Calculated properties

As measured, SrO2 (I4/mmm) has a volume of 13.76 Å³/atom (diffraction). Calculations on SrO2 (I4/mmm) with vdW-DF-cx yield a volume per atom of 13.8 Å³ per atom. When Nd3Ni13B2 (P6/mmm) is measured, the volume is 13.14 Å³/atom (diffraction). Calculations on Nd3Ni13B2 (P6/mmm) with r²SCAN0 yield a volume per atom of 13.4 Å³ per atom. Experiment gives Be (P63/mmc) a volume of 8.11 Å³/atom (diffraction). With r²SCAN+D4, we obtain for Be (P63/mmc) a volume per atom of 7.8 Å³ per atom. Experiment gives Rb2CuCl4 (Cmce) a volume of 28.70 Å³/atom (diffraction). Calculations on Rb2CuCl4 (Cmce) with BEEF-vdW yield a volume per atom of 31.2 Å³ per atom. Measurements on LuPd (Pm-3m) find a volume of 20.04 Å³/atom (diffraction). Calculations on CsCl-type LuPd (Pm-3m) with DFT-LDA yield a volume per atom of 18.8 Å³ per atom. Experimentally, HfV2 (Fd-3m) has a volume of 16.87 Å³/atom (diffraction). With RPBE, we obtain for C15 HfV2 a volume per atom of 16.8 Å³ per atom. With BEEF-vdW, we obtain for hafnium indium carbide MAX phase a volume per atom of 17.9 Å³ per atom. Experiment gives FeGe (P213) a volume of 12.89 Å³/atom (diffraction). With DFT (PBEsol), we obtain for cubic iron germanide a volume per atom of 12.1 Å³ per atom.